Within GGA-PBEsol, wurtzite indium antimonide (started as wurtzite) is found to have a vt (polycrystal) of 1.881 km/s and a Debye temperature (elastic) of 191.8 K. Measurements on InSb (F-43m) find a transverse speed of sound of 1.91 km/s (293 K) and a Debye temperature of 200 K (calorimetric, limit at 0 K). Within GGA-PBEsol, ordered Hg0.5Zn0.5S0.5Se0.5 [R3m] is found to have a modulus of rigidity (Hill average) of 19.85 GPa, an isotropic Young's modulus in the Voigt–Reuss–Hill (VRH) scheme of 53.61 GPa, an elastic constant C11 of 84.48 GPa, an elastic constant C12 of 40.91 GPa, an elastic constant C13 of 44.55 GPa and an elastic constant C33 of 114.1 GPa. Within r²SCAN, PtCoO2 [R-3m] is found to have a lattice parameter a of 2.824 angstrom, a unit cell dimension c of 17.84 angstrom, a volumetric mass density of 11.56 g/cm^3 and an average distance from each atom to its closest neighbor of 1.924 angstrom. Measurements on it find a = 2.82, c = 17.8 Å (delafossite). Within GGA-PBEsol, aluminum diboride [P6/mmm] is found to have an elastic constant C33 of 398.0 GPa, an elastic constant C44 of 45.98 GPa and a Poisson's ratio (Voigt–Reuss–Hill average) of 0.231. Within PET-OMAD-S (machine-learned potential), In2AlNAs2 [I-4m2] is found to have a bulk modulus B0 of 77 GPa. Ta3Ru2Al [P4/mmm] was studied in GGA-PBEsol, where its average volume per atom equals 16.0 Å³/atom. Within LAK, titanium hydride [I4/mmm] (on the lattice of ZrH2) is found to have a DOS near EF (about ±0.2 eV) of 0.388 states/eV per atom and a mean carrier speed at the Fermi energy of 2.420 10⁵ m/s. Within r2SCAN+rVV10, ordered Sc0.25Ga0.5Al0.25N [Cmmm] (remark: doubtful) is found to have a mh* (harmonic average over directions) of 0.653 mₑ. Within SCAN, Ag2Ga3 [P-3m1] is found to have a DOS near EF (about ±0.2 eV) of 0.345 states/eV per atom. NaCl-type scandium antimonide was studied in GGA-PBEsol, where its bulk modulus B0 equals 72 GPa. As measured, ScSb (Fm-3m) has a bulk modulus of 58 GPa (powder, synchrotron X-ray diffraction under pressure). Cd2SeS [Cm] was studied in PET-OMAD-S (machine-learned potential), where its bulk modulus B0 equals 55 GPa. Within r²SCAN, hexagonal ReB2 [P63/mmc] (at 4 GPa) is found to have a phonon-limited in-plane resistivity ρab at 300 K of 12.10 uOhm cm, a phonon contribution to the c-axis resistivity at 300 K of 2.834 uOhm cm, an electron-phonon mass enhancement parameter λ of 0.227 and an electron mean free path λ (300 K) of 18.37 nm. K4Br3F [Pm-3m] was studied in PET-OMAD-S (machine-learned potential), where its average volume per atom equals 32.2 Å³/atom. Within PET-MAD-S 1.6 (machine-learned potential), w-BN [P63mc] (at 6 GPa) is found to have a direction-averaged lattice contribution to the thermal conductivity at 300 K of 740.1 W/m·K, a κ_lat ⊥ c at 300 K of 750.2 W/m·K, a lattice contribution to the c-axis thermal conductivity at 300 K of 720.0 W/m·K and a directionally averaged lattice thermal conductivity at 300 K without isotope scattering of 1310 W/m·K. As measured, BN (hexagonal (α-BN), P63/mmc) at ambient pressure has a thermal conductivity of 2.9 W/(m K) (along c). As measured, BN (hexagonal, P63/mmc) at ambient pressure has a thermal conductivity of 400 W/(m K) (in the basal plane, 298 K, bulk, approximate). As measured, BN (phase not stated) at ambient pressure has a thermal conductivity of 60 W/(m K) (ceramic, 298 to 373 K). Within GGA-PBEsol, ordered Ga0.5Al0.5P0.5Sb0.5 [P3m1] (remark: doubtful: the gap is so narrow that the bands may be inverted) is found to have an electron band mass of 0.19 mₑ. Within PET-MAD-S 1.6 (machine-learned potential), KLiSe [P4/nmm] (-0.75% biaxial strain in the (110) plane) is found to have a direction-averaged lattice contribution to the thermal conductivity at 300 K of 3.828 W/m·K, a κ_lat ⊥ c at 300 K of 4.586 W/m·K, a lattice contribution to the c-axis thermal conductivity at 300 K of 2.313 W/m·K and a directionally averaged lattice thermal conductivity at 300 K without isotope scattering of 3.994 W/m·K.